Na2Ba2O [Ibam] was studied in hybrid DFT (HSE06), where its mean atomic volume equals 44 A^3/atom.
Within DFT (r2SCAN), Ca3P2 [Pnma] is found to have an enthalpy of formation of -1.3 eV/atom. In the lab, Ca3P2 (phase not stated) shows a formation enthalpy of -120 kcal/mol, or -1.04 eV/atom.
Within DFT (r2SCAN), LiIr3 [P63/mmc] is found to have a mean atomic volume of 13 A^3/atom. As measured, LiIr3 (Imm2) has a volume of 13.57 Å³/atom (diffraction).
Within DFT (r2SCAN), KZr2CO2 [P-3m1] (wavelength: 633, thickness: 10) is found to have a CIELAB b* of -21, a chroma in the L*a*b* color space of 22, a solar absorptance αs (flat surface) of 54 %, a daylight transmittance at a film thickness of 10 nm of 66 %, a hyperbolic bandwidth of 1.45 eV and a difference in %R between polarizations (λ = 633 nm) of 31 points.